Simulation summary

formula; symmetry; case; method; remark; result; measured
Lu2Mg3O6; Fddd; ion: Cu, by: interstitial, directions: 1; r2SCAN (on a learned potential's structures, which DFT didn't relax again where its forces were small, with any size correction from that potential's own relaxations); -; E_m (Cu_i, lowest-barrier path) 4.06 eV; -
ScHf2CN2; P4/nmm, no. 129; -; DFT (r2SCAN); -; bulk modulus B 248 GPa; -
Sr16CuHf15O45F3; P1, no. 1; -; DFT (r2SCAN); -; "crystallographic density D_x 7.44 g/cm^3; decomposition energy ΔE_d (compound minus competing phases) 36 meV per atom; E_coh 6.82 eV per atom"; -
CeSc2In9(BO3)12; P3, no. 143; -; DFT (r2SCAN); -; "crystallographic density D_x 5.12 g/cm^3; decomposition energy ΔE_d (compound minus competing phases) 4 meV per atom; E_coh 6.03 eV per atom"; -
Ta3Fe4AlSb2; P3m1; -; hybrid DFT (HSE06); -; "computed E_g (direct) 1.26 eV; computed band gap with SOC 1.25 eV"; -
Mg2Nb2C; P-3m1, no. 164; (0001) surface; DFT (r2SCAN); -; work function φ 4.07 eV; -
CsCa3O; P4mm, no. 99; -; DFT (PBEsol); -; "crystallographic density D_x 2.12 g/cm^3; decomposition energy ΔE_d (compound minus competing phases) 86 meV per atom; density of states at the Fermi level 0.70 per eV per atom"; -
KLiMgTe2; I-4m2, no. 119; -; r2SCAN, over all directions; -; m_e* 0.32 m_0; -
NaAgNi2V2O8; P-1, no. 2; -; r2SCAN+rVV10; -; "crystallographic density D_x 4.32 g/cm^3; decomposition energy ΔE_d (compound minus competing phases) 40 meV per atom; E_coh 5.25 eV per atom"; -
Sr5Y2O8; Cmcm, no. 63; -; r2SCAN+rVV10; -; formation energy from the elements -3.29 eV per atom; -
Dy3CdO2(BH4)2Br4F; P3, no. 143; -; r2SCAN+rVV10; -; "electron DOS mass 0.78 m_0; hole density-of-states effective mass 5.15 m_0; minimum CB to CB+1 separation ΔE_min around the CBM 0.12 eV; effective electron mass m_n* in the direction of lowest mass 0.42 m_0; splitting between the spin-up and spin-down conduction band minima 0.00 eV; splitting between the lowest and next conduction bands at the conduction band minimum 0.15 eV"; -
Cs3Bi2Ta3O12; R-3m, no. 166; -; r2SCAN+rVV10; -; formation energy from the elements -2.45 eV per atom; -
W2Co3Si; P6_3/mmc, no. 194; (10-12) surface; DFT (r2SCAN); -; work function φ 4.69 eV; -
PdSiSe; Pca2_1, no. 29; -; r2SCAN+rVV10; -; V/N 17.7 Å^3/atom; -
AuI; Cmcm, no. 63; (310) surface; r2SCAN+rVV10; perhaps lowered by a distortion; surface energy per unit area 0.17 J/m^2; -
Rb2CuTaTe2Se2; Fdd2, no. 43; -; r2SCAN+rVV10; -; "shear modulus μ 6 GPa; Young modulus 16 GPa"; -
alpha-Dy2S3; -; -; DFT (r2SCAN); -; V/N 21.4 Å^3/atom; volume 21.38 Å³/atom (diffraction)
CoZn; Pmma; -; DFT (PBEsol); -; bulk modulus B 166 GPa; -
TiNb2N4; P6_3/mmc, no. 194; (0001) surface; DFT (r2SCAN); -; surface energy per unit area 1.29 J/m^2; -
Na2HgSn2F12; R-3, no. 148; -; r2SCAN+rVV10; -; V/N 14.0 Å^3/atom; -
RbLa2InO5; Pnma, no. 62; ion: O, by: vacancy, directions: 3; r2SCAN (on a learned potential's structures, which DFT didn't relax again where its forces were small, with any size correction from that potential's own relaxations); -; 3D percolation barrier for vacancy-mediated O migration 1.26 eV; -
LiAl2VN4; I-42m; -; hybrid DFT (HSE06); -; computed E_g (direct) 3.86 eV; -
Sc24PoTe12S23; Pmm2, no. 25; -; HSEsol; -; formation energy from the elements -1.88 eV per atom; -
La2ZnO2; I4/mmm, no. 139; -; DFT (r2SCAN); -; bulk modulus B 57 GPa; -